DFT results

Experiment gives Fe (Im-3m) a longitudinal speed of sound of 5.96 km/s (bulk (plate) velocity), a transverse speed of sound of 3.22 km/s (soft iron) and a Debye temperature of 453 K (calorimetric, fitted to heat capacity curve). PET-OMat-S (machine-learned potential) gives iron (Fe) (space group Fm-3m) a longitudinal sound speed in the polycrystalline material of 5.183 km/s, an aggregate shear-wave velocity V<sub>S</sub> of 3.334 km/s and a Debye temperature derived from elastic moduli of 500.5 K.

DFT (PBEsol) gives Al<sub>2</sub>Ga<sub>3</sub>BN<sub>6</sub> (space group P3m1) a longitudinal sound speed in the polycrystalline material of 8.805 km/s, an aggregate shear-wave velocity V<sub>S</sub> of 5.083 km/s and a Debye temperature derived from elastic moduli of 779.6 K.

SevenNet-0 (machine-learned potential) predicts that A15 Nb<sub>3</sub>Bi has a longitudinal sound speed in the polycrystalline material of 3.950 km/s, an aggregate shear-wave velocity V<sub>S</sub> of 1.679 km/s and a Debye temperature derived from elastic moduli of 209.3 K.

Experimentally, ScN (Fm-3m) has a Debye temperature of 721 K. DFT (r2SCAN) predicts that rock-salt scandium mononitride (space group Fm-3m) has a longitudinal sound speed in the polycrystalline material of 10.11 km/s, an aggregate shear-wave velocity V<sub>S</sub> of 6.267 km/s and a Debye temperature derived from elastic moduli of 912.2 K.

DFT (PBEsol) gives MgHgIn4S8 (space group F-43m) a longitudinal sound speed in the polycrystalline material of 4.539 km/s, an aggregate shear-wave velocity V<sub>S</sub> of 2.162 km/s and a Debye temperature derived from elastic moduli of 256.0 K.

DFT (PBE) predicts that FeCu<sub>3</sub> (space group P4/mmm) has a longitudinal sound speed in the polycrystalline material of 5.016 km/s, an aggregate shear-wave velocity V<sub>S</sub> of 2.515 km/s and a Debye temperature derived from elastic moduli of 367.3 K.

When GaN (P63mc) is measured, the longitudinal speed of sound is 7.799 km/s (single crystal, average of measured single-crystal elastic constants), the transverse speed of sound is 4.444 km/s (single crystal, average of measured single-crystal elastic constants) and the Debye temperature is 600 K (298 K). DFT (PBE) gives zinc-blende gallium(III) nitride a longitudinal sound speed in the polycrystalline material of 7.217 km/s, an aggregate shear-wave velocity V<sub>S</sub> of 4.170 km/s and a Debye temperature derived from elastic moduli of 605.9 K.

Experimentally, CdO (Fm-3m) has a Debye temperature of 255 K (NaCl structure, diffraction, divalent-ion scattering factors, X-ray Debye-Waller factors). CHGNet 0.3.0 (machine-learned potential) predicts that CdO (space group Fm-3m) has a longitudinal sound speed in the polycrystalline material of 4.371 km/s, an aggregate shear-wave velocity V<sub>S</sub> of 2.082 km/s and a Debye temperature derived from elastic moduli of 291.8 K.

PBE+U gives KLaTi<sub>2</sub>O<sub>6</sub> (space group Fm-3m) a longitudinal sound speed in the polycrystalline material of 7.935 km/s, an aggregate shear-wave velocity V<sub>S</sub> of 4.585 km/s and a Debye temperature derived from elastic moduli of 658.0 K.

Experiment gives InN (wurtzite, P63mc) a Debye temperature of 660 K (calorimetric, calorimetry). optB88-vdW gives zinc-blende indium(III) nitride a longitudinal sound speed in the polycrystalline material of 5.137 km/s, an aggregate shear-wave velocity V<sub>S</sub> of 2.664 km/s and a Debye temperature derived from elastic moduli of 349.0 K.

MACE-MPA-0 (machine-learned potential) predicts that In<sub>5</sub>GaAsN<sub>5</sub> (space group Cm) has a longitudinal sound speed in the polycrystalline material of 4.895 km/s, an aggregate shear-wave velocity V<sub>S</sub> of 2.480 km/s and a Debye temperature derived from elastic moduli of 321.4 K.

In the lab, CdSe (P63mc) shows a longitudinal speed of sound of 3.86 km/s (300 K), a transverse speed of sound of 1.622 km/s (polycrystal, 295 K, ultrasonic pulse-echo) and a Debye temperature of 181 K. PET-OMAD-S+D3(BJ) (machine-learned potential) gives cubic cadmium selenide (space group F-43m) a longitudinal sound speed in the polycrystalline material of 3.574 km/s, an aggregate shear-wave velocity V<sub>S</sub> of 1.528 km/s and a Debye temperature derived from elastic moduli of 170.8 K.

In experiments on InP (F-43m), the longitudinal speed of sound is 5.13 km/s, the transverse speed of sound is 3.1 km/s and the Debye temperature is 321 K (zincblende, 0 K). PBE+D3 predicts that indium(III) phosphide (InP) has a longitudinal sound speed in the polycrystalline material of 4.685 km/s, an aggregate shear-wave velocity V<sub>S</sub> of 2.555 km/s and a Debye temperature derived from elastic moduli of 285.0 K.

PET-MAD-S 1.6 (machine-learned potential) gives InAl<sub>3</sub>AsPSb<sub>2</sub> (space group Pmm2) a longitudinal sound speed in the polycrystalline material of 4.810 km/s, an aggregate shear-wave velocity V<sub>S</sub> of 2.677 km/s and a Debye temperature derived from elastic moduli of 297.1 K.

PET-OMAD-S (machine-learned potential) gives InGa<sub>2</sub>AlSb<sub>2</sub>As<sub>2</sub> (space group Cm) a longitudinal sound speed in the polycrystalline material of 4.174 km/s, an aggregate shear-wave velocity V<sub>S</sub> of 2.329 km/s and a Debye temperature derived from elastic moduli of 257.2 K.

Experiment gives Ge (Fd-3m) a longitudinal speed of sound of 5400 m/s, or 5.4 km/s (low frequency), a transverse speed of sound of 3.1 km/s (293 K) and a Debye temperature of 360 K (3-layer polytype, calorimetric, fitted where Cm = half of 3R). DFT (r2SCAN) predicts that germanium (Ge) has a longitudinal sound speed in the polycrystalline material of 5.240 km/s, an aggregate shear-wave velocity V<sub>S</sub> of 3.223 km/s and a Debye temperature derived from elastic moduli of 372.8 K.